Simulation summary

According to r2SCAN meta-GGA, Zr6ON in No. 155 has a K0 of 139 GPa. According to r2SCAN meta-GGA, PdZn7Ge8As12P4 in P1 has a K0 of 73 GPa. According to r2SCAN+rVV10, B2 ScRh in No. 221 has a K0 of 156 GPa. At the r2SCAN+rVV10 level, Li6Mg in No. 148 shows a K0 of 16 GPa. According to r2SCAN meta-GGA, MoTc2B in No. 63 has a K0 of 325 GPa. At the r2SCAN meta-GGA level, FeCo6Ga3 in P21/m shows a K0 of 191 GPa. At the r2SCAN meta-GGA level, Bi8CoV7O32 in No. 1 shows a K0 of 80 GPa. According to r2SCAN+rVV10, Zn2SnGeP4 in No. 82 has a K0 of 81 GPa. At the r2SCAN+rVV10 level, perovskite NdScO3 shows a K0 of 178 GPa. At the r2SCAN meta-GGA level, orthorhombic perovskite SrTcO3 in No. 62 shows a K0 of 187 GPa. According to r2SCAN+rVV10, AgBiF4 in No. 141 has a K0 of 88 GPa. According to r2SCAN meta-GGA, ErLu2Fe9 in No. 166 has a K0 of 121 GPa. According to r2SCAN meta-GGA, Rb2Zn3O4 in C2/c has a K0 of 64 GPa. At the r2SCAN+rVV10 level, Bi24PtAs7S48 in No. 1 shows a K0 of 24 GPa. At the r2SCAN meta-GGA level, Y2Ni2Cu15 in No. 12 shows a K0 of 138 GPa. At the r2SCAN meta-GGA level, Li15Sn4 in No. 220 shows a K0 of 25 GPa. At the r2SCAN meta-GGA level, Ba2MnB6O12 in No. 148 shows a K0 of 66 GPa. According to r2SCAN+D4, hexagonal MoTe2 has a K0 of 37 GPa. As measured, it has a bulk modulus of 39.41 GPa (powder, synchrotron X-ray diffraction in a diamond anvil cell). According to r2SCAN+rVV10, Li5Hg2Sn in I4/mmm has a K0 of 35 GPa. At the r2SCAN meta-GGA level, Sm2Ta3O8S2 in No. 55 shows a K0 of 157 GPa. According to r2SCAN meta-GGA, Tb2Co2In in Cmmm has a K0 of 75 GPa. At the r2SCAN meta-GGA level, Fe3Ni4Al in No. 139 shows a K0 of 185 GPa. According to r2SCAN meta-GGA, LiZr16As15 in No. 229 has a K0 of 119 GPa. According to r2SCAN+rVV10, CdAsS3 in No. 12 has a K0 of 31 GPa. According to r2SCAN meta-GGA, CuSbF6 in Fm-3m has a K0 of 61 GPa. According to r2SCAN+rVV10, La3GeTe2 in Immm has a K0 of 60 GPa. At the r2SCAN meta-GGA level, Mg2GaSbO6 in No. 146 shows a K0 of 184 GPa. At the r2SCAN+rVV10 level, TiMoB in No. 63 shows a K0 of 237 GPa. At the r2SCAN+D4 level, La4Ir2Te in No. 166 shows a K0 of 42 GPa. According to r2SCAN meta-GGA, GdTeBr in No. 59 has a K0 of 16 GPa. At the r2SCAN meta-GGA level, Gd4Zr3O12 in P-1 shows a K0 of 166 GPa. At the r2SCAN meta-GGA level, Sr3Cu2O6 in I4/mmm shows a K0 of 117 GPa.